1. Hf4ZrSe10 (C2/m): r2SCAN+D3(BJ) atomic volume 25.3 Å³ per atom
2. intermetallic Eu₂Ca₄Sn₅Pb₃ (C2): DFT-PBEsol atomic volume 30.6 Å³ per atom
3. intermetallic ScCu₂Al₃ (P6/mmm): r2SCAN+SOC atomic volume 15.6 Å³ per atom
4. silver zinc fluoride Ag₂ZnF₅ (Cmcm): DFT (LDA) atomic volume 14.7 Å³ per atom
5. intermetallic TiVRhGa (F4̄3m): r2SCAN+D3(BJ)-ATM atomic volume 14.3 Å³ per atom
6. cesium chromium selenide Cs₄CrSe₄ (I4̄2m): DFT-r2SCAN atomic volume 41.0 Å³ per atom
7. half-Heusler ScNiSb (F-43m): DFT-r2SCAN atomic volume 18.8 Å³ per atom
8. Pb₃SnSSe₃ (Cm): DFT-PBEsol (remark: doubtful: it relaxed to a cell whose proportions differ from the given one's by over 8%) atomic volume 27.1 Å³ per atom
9. rubidium gadolinium selenide RbGdSe₂ (R3̄m): HISS atomic volume 31.3 Å³ per atom; vs lab value: volume = 30.84 Å³/atom (153 K, diffraction)
10. gold iron fluoride AuFeF₆ (P1̄): rev-vdW-DF2 atomic volume 13.6 Å³ per atom
11. W₂MoSe₃STe₂ (Cm): HSE06+D3 atomic volume 21.3 Å³ per atom
12. Te3SeO8 (Pm): MACE-MPA-0+D3(BJ) (machine-learned potential) (remark: doubtful: it relaxed to a cell whose proportions differ from the given one's by over 8%) atomic volume 15.4 Å³ per atom; vs lab value: Te3SeO8 (P-1): volume = 14.64 Å³/atom (diffraction)
13. barium tin oxide (BaSnO₃) (R3̄): DFT-r2SCAN atomic volume 16.2 Å³ per atom; vs lab value: BaSnO3 (Pm-3m): volume = 13.87 Å³/atom (diffraction)
14. Pd2Au5Ag2 (C2/m): PET-OMAD-S (machine-learned potential) atomic volume 16.3 Å³ per atom
15. CdGa2GeN4 (I-42m): DFT-r2SCAN atomic volume 12.3 Å³ per atom
16. magnesium zinc oxide Mg₂ZnO₃ (Cmc2₁): DFT-r2SCAN atomic volume 11.8 Å³ per atom
17. Zr₁₂C₆AsP₂Se₃ (P6̄2m): DFT-PBEsol atomic volume 15.8 Å³ per atom
18. Au2SnSb (R3m): DFT-PBEsol atomic volume 23.1 Å³ per atom
19. strontium osmium oxide SrOs₂O₆ (P3̄1m): DFT-PBEsol atomic volume 13.7 Å³ per atom
20. CdAlAsSe (R3m): DFT-HSE06 atomic volume 25.4 Å³ per atom
21. vanadium indium oxide V₃InO₆ (R3): DFT-r2SCAN atomic volume 10.7 Å³ per atom
22. intermetallic Ta₂RuFe₃ (P6₃/mmc): DFT-r2SCAN atomic volume 14.0 Å³ per atom
23. strontium palladium ruthenium germanide SrPdRuGe₂ (I4̄m2): PET-MAD-S 1.6 (machine-learned potential) atomic volume 19.4 Å³ per atom
24. aluminum monoselenide (AlSe) (R3̄m): rVV10 (remark: doubtful: it relaxed to a cell whose proportions differ from the given one's by over 8%) atomic volume 25.8 Å³ per atom